{"compound": "Au", "space_group": "Fm-3m", "method": "PET-OMat-S (machine-learned potential)", "Hill shear modulus [GPa]": 2.76, "E_Hill [GPa]": 8.22, "elastic stiffness coefficient c11 [GPa]": 132.7, "elastic stiffness coefficient c12 [GPa]": 130.8, "elastic stiffness coefficient c44 [GPa]": 5.35, "experimental value": "shear modulus = 27 GPa, Young's modulus = 79 GPa, C11 = 186 GPa (fcc, single crystal, 298 K), C12 = 161 GPa, C44 = 42.2 GPa (fcc)"}
{"compound": "AlAgTi2", "space_group": "P4/mmm", "method": "PET-OMat-S (machine-learned potential)", "Hill shear modulus [GPa]": 49.88, "E_Hill [GPa]": 129.5, "elastic stiffness coefficient c11 [GPa]": 153.9, "elastic stiffness coefficient c12 [GPa]": 72.65, "elastic stiffness coefficient c13 [GPa]": 88.74, "elastic stiffness coefficient c33 [GPa]": 155.1}
{"compound": "WO3", "space_group": "P4/nmm", "method": "PET-OMAD-S (machine-learned potential)", "Hill shear modulus [GPa]": 94.73, "E_Hill [GPa]": 240.3, "ΔE (vs. P6/mmm phase) [meV/atom]": -20.18, "Voigt-Reuss-Hill Poisson ratio ν_VRH": 0.268, "longitudinal wave speed c_L in a polycrystal [km/s]": 6.577, "v_t (polycrystal) [km/s]": 3.700}
{"compound": "Ru3CrSi4", "space_group": "R3", "method": "PET-OMat-S (machine-learned potential)", "Hill shear modulus [GPa]": 92.96, "E_Hill [GPa]": 240.2, "elastic stiffness coefficient c11 [GPa]": 348.9, "elastic stiffness coefficient c12 [GPa]": 135.6, "elastic stiffness coefficient c13 [GPa]": 106.2, "elastic stiffness coefficient c33 [GPa]": 339.4}
{"compound": "NbTaCN", "space_group": "P3m1", "method": "PET-OMat-S (machine-learned potential)", "Hill shear modulus [GPa]": 181.0, "E_Hill [GPa]": 452.4, "elastic stiffness coefficient c11 [GPa]": 533.6, "elastic stiffness coefficient c12 [GPa]": 171.0, "elastic stiffness coefficient c13 [GPa]": 151.2, "elastic stiffness coefficient c33 [GPa]": 713.2}
{"compound": "NiPtGeSi", "space_group": "P4mm", "method": "PET-OMat-S (machine-learned potential)", "Hill shear modulus [GPa]": 48.69, "E_Hill [GPa]": 131.7, "elastic stiffness coefficient c11 [GPa]": 168.2, "elastic stiffness coefficient c12 [GPa]": 138.8, "elastic stiffness coefficient c13 [GPa]": 113.5, "elastic stiffness coefficient c33 [GPa]": 291.8}
{"compound": "NbC", "space_group": "Fm-3m", "system": "on the lattice of HfC", "method": "PET-OMAD-S (machine-learned potential)", "Hill shear modulus [GPa]": 104.7, "E_Hill [GPa]": 265.6, "elastic stiffness coefficient c11 [GPa]": 343.1, "elastic stiffness coefficient c12 [GPa]": 115.1, "elastic stiffness coefficient c44 [GPa]": 98.93, "Voigt-Reuss-Hill Poisson ratio ν_VRH": 0.268, "experimental value": "unstrained NbC (Fm-3m): shear modulus = 198 GPa (room-temperature experiment of Brown et al. 1966), Young's modulus = 580 GPa, Poisson's ratio = 0.22 (298 K); unstrained NbC (rock salt, Fm-3m): C11 = 620 GPa (single crystal), C12 = 200 GPa (single crystal), C44 = 150 GPa (single crystal)"}
{"compound": "Sn2ScCuO6", "space_group": "R3", "method": "MACE-MPA-0 (machine-learned potential)", "Hill shear modulus [GPa]": 56.07, "E_Hill [GPa]": 147.2, "elastic stiffness coefficient c11 [GPa]": 251.7, "elastic stiffness coefficient c12 [GPa]": 128.2, "elastic stiffness coefficient c13 [GPa]": 77.22, "elastic stiffness coefficient c33 [GPa]": 161.8}
{"compound": "CuAsF4", "space_group": "Cmmm", "method": "PET-MAD-S 1.6 (machine-learned potential)", "Hill shear modulus [GPa]": 13.67, "E_Hill [GPa]": 38.56, "Voigt-Reuss-Hill Poisson ratio ν_VRH": 0.411, "longitudinal wave speed c_L in a polycrystal [km/s]": 4.536, "v_t (polycrystal) [km/s]": 1.766, "elastic Debye temperature θ_D [K]": 250.1}
{"compound": "AlInCu2O4", "space_group": "P-3m1", "method": "PBE", "Hill shear modulus [GPa]": 46.38, "E_Hill [GPa]": 125.1, "elastic stiffness coefficient c11 [GPa]": 183.9, "elastic stiffness coefficient c12 [GPa]": 80.91, "elastic stiffness coefficient c13 [GPa]": 96.75}
{"compound": "SnSiO4", "space_group": "P21", "method": "rigid-ion Morse (force field)", "remark": "doubtful: it relaxed to a cell whose proportions differ from the given one's by over 8%", "Hill shear modulus [GPa]": 30.20, "E_Hill [GPa]": 62.80, "Voigt-Reuss-Hill Poisson ratio ν_VRH": 0.040, "longitudinal wave speed c_L in a polycrystal [km/s]": 3.959, "v_t (polycrystal) [km/s]": 2.741, "elastic Debye temperature θ_D [K]": 363.9}
{"compound": "MgGeN2", "space_group": "P3m1", "method": "PET-MAD-S 1.6 (machine-learned potential)", "Hill shear modulus [GPa]": 83.70, "E_Hill [GPa]": 208.6, "elastic stiffness coefficient c11 [GPa]": 261.9, "elastic stiffness coefficient c12 [GPa]": 90.48, "elastic stiffness coefficient c13 [GPa]": 53.77, "elastic stiffness coefficient c33 [GPa]": 311.1}